Computed values

Crystal  Symmetry  System  experimental value  Method  Remark  Volume per atom [Å³ per atom]
monoclinic Pt6SiSr2  C2/m  -1.5% uniaxial strain parallel to [100]  -  HSE06  -  18.4
CeCu2Si2  I4/mmm  -  volume = 16.59 Å³/atom (198 K, diffraction)  PBEsol  -  15.8
rhombohedral Cu3FeMg2  R-3m  -  -  PET-OMat-S (machine-learned potential)  not the ground state  14.6
orthorhombic AlB7N8  Imm2  -  -  rev-vdW-DF2  -  9.7
Ag2CuAsTe4  I-4  -  -  PET-MAD-S 1.6 (machine-learned potential)  -  29.9
tetragonal Ge3VZr4  I4/mcm  -  -  PET-OMat-S (machine-learned potential)  -  18.4
LaAu  Pm-3m  -  -  PBEsol  -  25.6
monoclinic C6Cl2N2S4  P2_1/c  P = 4 GPa  C6Cl2N2S4 (P21/c) at ambient pressure: volume = 16.90 Å³/atom (293 K, diffraction)  r²SCAN+D4  -  14.2